Formula & Space group & System & Theory & Remark & Result & observed \\
\hline
Nb₂N & No. 164 & - & PBE & - & density of states within about 0.4 eV of the Fermi energy 0.463 states/eV per atom & - \\
trigonal NbLiO₃(11-20) & - & d_slab = 10.3 Å & RPBE & doubtful: it includes the strain energy of another functional's geometry & surface energy per unit area 0.6 J/m^2 & - \\
Si₂CGe & No. 25 & substitutional Ga impurity at the Si site (next to 2 Ge and 2 Si), site fraction 1/16 & PBE & - & energy of substitution -0.2 eV & - \\
CdI2-type SnSe₂ & - & nanosheet, 2 ML & PBE+D3(BJ) & - & cleaving energy 0.4 J/m^2 & - \\
orthorhombic ZnSiN₂(1 0 0) & - & d_slab = 13.2 Å & HSE06@PBE & - & theoretical band-gap energy 3.4 eV & - \\
LiPS₃(1 1 0) & No. 12 & d_slab = 5.6 Å & PBE0@PBE & - & theoretical lowest direct band-gap energy E_dir 3.985 eV & - \\
Zn₂HgSeTe₂ & No. 156 & - & PET-MAD-S 1.6 (machine-learned potential) & without LO-TO splitting & highest Γ-point phonon frequency 192 1/cm & - \\
Ge & No. 63 & - & HSE06 & doubtful: the step to a band edge, which was taken from another method's bands, may not hold here & theoretical band-gap energy 0.0 eV & - \\
ordered W₀.₅Mo₀.₅Se₂ & No. 187 & neutral Mo monovacancy, 24-atom host supercell, chemical potentials taken from the elemental phases & MS2 & doubtful: it includes the strain energy of another functional's geometry & defect formation enthalpy ΔH_f 5.5 eV & - \\
YScCl2 & P2/m & sheet, 2 layers & PBE+D3(BJ) & - & average nearest-neighbor distance ⟨d_NN⟩ 2.595 Å; height difference Δz between the highest and lowest atoms 15.35 Å; average interlayer distance d 9.183 Å & - \\
ZrCl3 & P63/mcm & Hf substituting for Zr, 1 in 6 & PBE+D3(BJ) & doubtful & density of states within about 0.4 eV of the Fermi energy 0.280 states/eV per atom & - \\
SrZn2Sb2 & P-3m1 & (11-20) surface, 4.6 Å film & PBE & - & theoretical lowest direct band-gap energy E_dir 1.504 eV & bulk SrZn2Sb2 (P-3m1): band gap = 0.27 eV (polycrystal, thermal gap from the Seebeck maximum) \\